At the LDA level, ordered GaP0.6As0.4 (I-4m2) shows a calculated band gap of 1.1 eV. Experiment gives GaP0.6As0.4 (alloy, F-43m) a band gap of 2.1 eV (300 K).
According to r²SCAN, NaCuGaBO4 (I-4) has a calculated band gap of 0.7 eV.
According to optB88-vdW, TiIr7 (Fm-3m) has a calculated band gap of 0.0 eV.
According to HSE, V3Mo (Fm-3m) has a calculated band gap of 0.0 eV.